[DFT (PBE)] tetragonal Ti2PtZn in #99, (110) surface, 4.6-Å-thick slab: γ_surf = 1.4 J/m²
[RPBE] Ta3N5 in Cmcm (remark: doubtful: it includes the strain energy of another functional's geometry): heat of formation = -0.9 eV per atom; vs measured: formation enthalpy = -849.8 kJ/mol (powder, high-temperature oxide melt drop solution calorimetry)
[MACE-MPA-0+D3(BJ) (machine-learned potential)] zinc-blende tin carbide: average volume per atom = 16 Å3/atom
[DFT (PBEsol)] InAl3O6 in R3, N substituting for O (4-fold site), 16.7% N: total magnetic moment per cell = 1 Bohr magnetons, maximum site-projected spin moment = 0.268 Bohr magnetons
[DFT (PBEsol)] Nb2SC MAX phase, neutral C antisite on the S site, 32-atom cell, chemical potentials of the pure elements: defect formation energy = 2.0 eV
[DFT-LDA] tetragonal PbTiO3 in P4mm, neutral Pb-on-Ti antisite, 30-atom cell, from the pure elements (remark: doubtful: it includes the strain energy of another functional's geometry): defect formation energy = 7.4 eV
[PBE+D3(BJ)] monoclinic Sn4S6TeSe in #6: N(E) within ~0.4 eV of E_F = 0.117 states/eV per atom, mixing energy relative to Sn2S3Se and Sn2S3Te in the Pmc21 structure = 0.899 meV/atom
[DFT (PBE)] rhombohedral Ga3Al2Sb5 in #160, (11-20) surface, 8.8-Å-thick slab: γ_surf = 0.5 J/m²
[DFT (PBE)] Sn3Si4Ge7 in I-4m2, neutral Ge vacancy (site 1 of 4), 28-atom cell, from the pure elements (remark: doubtful): defect formation energy = 2.5 eV
[r²SCAN+rVV10] tetragonal SnPb3O4 in #107, nanosheet, 2-layer (remark: doubtful): E_vac − E_VBM = 3.6 eV
[rev-vdW-DF2] VPtS4 in P-3m1, Fe substituting for Pt, 1 in 4: N(E) within ~0.4 eV of E_F = 0.590 states/eV per atom, spin polarisation near the Fermi level = 24.31 %, total magnetic moment per cell = 5.569 Bohr magnetons, maximum site-projected spin moment = 1.343 Bohr magnetons
[MACE-MPA-0 (machine-learned potential)] tetragonal NbRu2Al in #123, (110) surface, 4.4-Å-thick slab: γ_surf = 2.1 J/m²
[RPBE] orthorhombic ScTaRu2Si2 in #31 (remark: doubtful: it includes the strain energy of another functional's geometry): heat of formation = -0.7 eV per atom
[DFT (PBEsol)] monoclinic BiSb3Te6 in #8, neutral Bi antisite on the Sb site (site 3 of 3), 30-site supercell: N(E) within ~0.4 eV of E_F = 0.176 states/eV per atom
[PET-OMAD-S (machine-learned potential)] cubic Mo6IrPt in #200, Ag at the Pt position, on 1 of 4 sublattice sites: substitutional energy = 2.0 eV
[PW91] cubic Ba2AgSb in #225 (remark: doubtful: it includes the strain energy of another functional's geometry): heat of formation = -0.7 eV per atom
[DFT (PBE)] triclinic InGa2Al3As6 in #1, Sb at the As position (site 4 of 6), on 1 of 12 sublattice sites: substitutional energy = 0.6 eV
[RPBE] rhombohedral WTiC2 in #166: N(E) within ~0.2 eV of E_F = 0.306 states/eV per atom, ⟨v_F⟩ = 6.068 10⁵ m/s
[DFT (PBEsol)] tetragonal hafnium titanate in #109: ρ_calc = 7.082 g/cm3, mean NN distance = 1.965 Å, a-axis lattice constant = 6.658 Å, length of lattice vector c = 6.144 Å, mean nearest-neighbour (NN) distance of titanium for a coordination number of 6 = 1.974 Å, mean nearest-neighbour (NN) distance of hafnium for a coordination number of 6 = 2.063 Å; vs measured: HfTiO4 (Pbcn): density = 7.21 g/cm³
[PBE+D3(BJ)] InSbSe3 in C2/m, sheet, 2 layers: calculated bandgap = 0.0 eV; vs measured: bulk InSbSe3 (α, orthorhombic): band gap = 1.1 eV
[r2SCAN meta-GGA] B1 rubidium bromide, (110) surface, 14.5-Å-thick slab: E_vac − E_VBM = 5.8 eV
[r2SCAN meta-GGA] orthorhombic Ta3Ge4Si2 in #21, (001) surface, 13.3-Å-thick slab: E_vac − E_F = 4.3 eV
[DFT (PBE)] monoclinic Cd2SSe in #6: a-axis lattice constant = 6.986 Å, lattice constant b = 4.287 Å, length of lattice vector c = 14.87 Å
[HSE06@PBE] rhombohedral InGaS2 in #160, nanosheet, 4-layer (remark: doubtful): E_vac − E_VBM = 6.7 eV